Calculated properties

zinc blende SiGe (F-43m), +2.4% biaxial strain in the (110) plane by GGA-PBEsol -> lowest zone-centre optic mode frequency (negative when imaginary) 384.5 1/cm
Ba2ZrPbO6 (I4/m) by GGA-PBEsol -> conduction-band effective mass 0.37 m_e
TaNbN2 (P-6) by PET-OMat-S (machine-learned potential) -> arithmetic mean of the Voigt and Reuss shear moduli 168.9 GPa, E_Hill 425.1 GPa, single-crystal elastic constant C11 490.4 GPa, single-crystal elastic constant C12 213.1 GPa, single-crystal elastic constant C13 158.0 GPa, single-crystal elastic constant C33 605.9 GPa
Mg3Zn5O8 (P3m1) by HSE06@PBE -> theoretical E_g^dir 2.919 eV
Al2Ga2PAs3 (Pm) by PET-OMat-S (machine-learned potential) -> mean atomic volume 23 Å^3/atom
LaLuAl2O6 (P-3m1) by SevenNet-0 (machine-learned potential) -> mean atomic volume 13 Å^3/atom
Li2CoNiO4 (P-3m1) by SevenNet-0 (machine-learned potential) -> mean atomic volume 9 Å^3/atom
anti-CdCl2-type Cs2O (R-3m), -0.75% biaxial strain in the (0001) plane by HSE06@PBE -> theoretical E_g^dir 2.956 eV; vs measured: unstrained Cs2O (R-3m): smallest direct gap 2.2 eV (powder, 4.2 K, optical absorption)
Ni11Ge2Te4 (P4mm), at 8 GPa by rVV10 -> relative change in volume ΔV/V_0 -7.884 %
Ta2Nb2AsP3 (Pmm2) by optB86b-vdW (remark: doubtful: the k-mesh, or the interpolation on it, may be too coarse) -> average DOS within approximately ±0.2 eV of the Fermi level 0.122 states/eV per atom
GeBi3SbTe7 (P3m1), +2.4% biaxial strain in the (0001) plane, other dimensions held by rev-vdW-DF2 -> theoretical E_g^dir 0.304 eV
In2AlN3 (P-3m1), at 2 GPa by GW (G0W0@PBE) -> theoretical E_g^dir 1.670 eV